Calculated properties

Calculations on trigonal Li<sub>3</sub>GeSb<sub>3</sub>Te<sub>7</sub> (P3m1) with r2SCAN meta-GGA yield a ΔE<sub>f</sub> of -0.41 eV atom⁻¹.

Calculations on In3Se4 (R-3m) (wavelength: 633, thickness: 10) with r²SCAN+rVV10, for the best-conducting or the mean polarisation (remark: above a zero of ε1 at 1.26 eV that is too damped to count) yield a lowest plasmon energy (best-conducting or mean polarization) of 15.49 eV.

When Sc2O3 (bixbyite, Ia-3) is measured, the thermal conductivity is 16.5 W/(m K) (303 K, undoped). Calculations on Sc2O3 (R-3c) (temperature: 300) with r2SCAN meta-GGA yield a maximum directional lattice thermal conductivity at 300 K from the Boltzmann transport equation with r2SCAN of 15.82 W/mK, a Tr(κ<sub>L</sub>)/3 of the isotopically pure material at 300 K (BTE, r2SCAN functional) of 15.78 W/mK, a relative weight of four-phonon processes in the scattering of heat-conducting phonons at 300 K (r2SCAN Boltzmann transport) of 4.0 %, a mean free path above which phonons carry half of the heat at 300 K (Boltzmann transport, r²SCAN) of 51.7 nm, an a-axis lattice thermal conductivity at 300 K (r2SCAN, phonon BTE) of 15.82 W/mK and a BTE-calculated b-direction phonon thermal conductivity κ<sub>ph</sub> at 300 K in r2SCAN of 15.82 W/mK.

With r²SCAN+rVV10, we obtain for a (102)-oriented tetragonal AgZn<sub>2</sub>AlSe<sub>4</sub> surface (I-4) a surface energy of 0.53 J/m2.

Calculations on MgSiN2 (Pna21) with r²SCAN, for one domain at 0 K yield a magnitude of the longitudinal piezoelectric coefficient d<sub>33</sub> along c of 0.0 pC/N.

Calculations on tetragonal InAl<sub>3</sub>S<sub>6</sub> (I4<sub>1</sub>/amd) with HSE06 hybrid DFT yield a mean atomic volume of 19.8 A^3/atom.

With r²SCAN+rVV10, we obtain for monoclinic ZnBe<sub>2</sub>Se<sub>3</sub> (Cc) (temperature: 300, grain: 20) a r2SCAN BTE lattice thermal conductivity along c at 300 K of 20.95 W/mK.

With r2SCAN meta-GGA, we obtain for tetragonal MgZrH<sub>4</sub> (P4/mmm) a net magnetic moment μ of 0.00 μB/atom.

Calculations on rhombohedral Ge<sub>2</sub>SeS (R3m) (temperature: 600, bands: hse06, carriers: holes, doping: 19) with AMSET without the carriers' screening of phonons (r²SCAN's bands fitted to HSE06's, with spin-orbit coupling) yield an intrinsic hole–polar-phonon scattering rate at 600 K of 71.7 per ps and an AMSET-predicted Seebeck coefficient α at n<sub>h</sub> = 10¹⁹ cm⁻³ and T = 600 K of 337 μV K⁻¹.

With HSE06 hybrid DFT, we obtain for cubic K<sub>6</sub>MgCl<sub>8</sub> (Fm-3m) (temperature: 300) a c-axis lattice thermal conductivity at 300 K from the Boltzmann transport equation with HSE06 of 0.96 W/mK.

With MPB, on r²SCAN with the gap of HSE06, we obtain for LaGaN2 (I-42d) a minimum waveguide pitch (two guides, λ = 532 nm) of 507 nm.

Calculations on trigonal Sc<sub>2</sub>C (P-3m1) with r2SCAN meta-GGA yield a largest site-resolved magnetic moment of 0.10 Bohr magnetons, a spontaneous magnetization of 0.00 T, an absolute value of the spin polarization at E<sub>F</sub> of 0.00 % and a min(E<sub>non</sub>-FM) − E<sub>FM</sub> of -26 meV per magnetic atom.

Calculations on Mg3N2 (P-3m1) (bands: hse06, direction: fastest, kelvin: 600, field: 100, length: 50) with ensemble Monte Carlo (on r²SCAN's valleys corrected by HSE06) yield an electron ⟨v⟩ over the first 50 nm travelled at F = 100 kV/cm and T = 600 K of 0.98 10⁷ cm/s and a Monte Carlo electron mobility along the field at 600 K of 120 cm²/Vs.

Calculations on cubic MgZr<sub>3</sub>C (Pm-3m) (spin-orbit: if heavy) with r2SCAN meta-GGA yield a ρ(300 K) for 8 nm × 8 nm wire (r2SCAN, SOC-corrected where applicable) of 57.8 μΩ-cm.

Calculations on a (001)-oriented tetragonal Li<sub>2</sub>PdSi surface (P4<sub>2</sub>/mmc) with r2SCAN meta-GGA yield a surface energy of 0.92 J/m2.

With HSE06 hybrid DFT, we obtain for Rb2Hf3O6(O2) (P21/m) a ΔE<sub>f</sub> of -2.83 eV atom⁻¹.

With r²SCAN+DMFT at 600 K with J = 0.3 eV and a fixed double counting, paramagnetic, with an assumed rate for phonons, we obtain for L12 FeNi<sub>3</sub> (Pm-3m) (j: 0.3, double counting: fixed, bands: r2scan, kelvin: 600) (remark: with mostly assumed scattering) a paramagnetic-state electrical resistivity at 600 K from dynamical mean-field theory of 29 μΩ-cm.

With r2SCAN meta-GGA, we obtain for rhombohedral CdZnSn<sub>2</sub>GeTe<sub>5</sub> (R3m) a bulk elastic modulus of 37 GPa.

With G0W0@r²SCAN (with r²SCAN's spin-orbit coupling added), we obtain for rhombohedral MoO<sub>2</sub>F<sub>2</sub> (R32) a calculated spin-orbit-corrected G0W0 minimum direct gap of 6.32 eV and a calculated offset of the smallest direct gap above the band gap in G0W0 with SOC of 0.37 eV.

Experiment gives ZnCo2O4 (Fd-3m) a band gap of 1.3 eV (film, x-ray photoemission and absorption with optical spectroscopy). With r2SCAN meta-GGA, we obtain for spinel ZnCo<sub>2</sub>O<sub>4</sub> a calculated E<sub>g</sub> of 1.65 eV.

With r2SCAN meta-GGA, we obtain for monoclinic LaMn<sub>3</sub> (Pm) a bulk elastic modulus of 45 GPa.

With r2SCAN meta-GGA, we obtain for tetragonal CsZnAl<sub>2</sub>As<sub>3</sub> (P4<sub>2</sub>/mmc) a mean atomic volume of 25.2 A^3/atom.

Calculations on hexagonal CaAcSb<sub>2</sub> (P6<sub>3</sub>/mmc) with r2SCAN meta-GGA yield a bulk elastic modulus of 42 GPa.

With r2SCAN meta-GGA, we obtain for AlSi2C2N (P3m1) a ΔE<sub>f</sub> of -0.71 eV atom⁻¹.

Calculations on cubic K<sub>2</sub>TaSbO<sub>6</sub> (Fm-3m) with r2SCAN meta-GGA yield a ΔE<sub>f</sub> of -2.34 eV atom⁻¹.

With r²SCAN+rVV10, we obtain for trigonal Sb<sub>5</sub>Te<sub>4</sub> (P-3m1) a density of 6.54 g cm⁻³, an E<sub>hull</sub> (compound itself excluded from the hull) of 57 meV per atom, an atomisation energy per atom of 2.68 eV atom⁻¹ and a density of states at the Fermi level of 0.47 per eV per atom.

Calculations on a (101)-oriented triclinic Lu<sub>3</sub>BiMo<sub>2</sub>O<sub>12</sub> surface (P-1) with r²SCAN+U (remark: perhaps lowered by a distortion) yield a surface energy of 0.79 J/m2.

Calculations on orthorhombic LaTmSc<sub>2</sub>O<sub>6</sub> (Pmc2<sub>1</sub>) with r2SCAN meta-GGA yield a density of 6.50 g cm⁻³.

With HSE06 hybrid DFT, we obtain for monoclinic SrIr<sub>2</sub>O<sub>4</sub> (P2<sub>1</sub>/m) a calculated E<sub>g</sub> of 3.20 eV.

With r2SCAN meta-GGA, we obtain for tetragonal Pd<sub>5</sub>Ag<sub>3</sub>Au<sub>4</sub> (P-4m2) a calculated E<sub>g</sub> of 0.00 eV.

With r²SCAN, with independent particles, we obtain for orthorhombic TaNiB<sub>2</sub> (Pnma) a film k at 193 nm of 2.05, a refractive index n of the film at 193 nm of 2.08 and a thickness giving an optical density (OD) of 3 at a wavelength of 193 nm of 51 nm.

Calculations on orthorhombic TiSnO<sub>4</sub> (Cmm2) with r2SCAN meta-GGA yield a net magnetic moment μ of 0.00 μB/atom.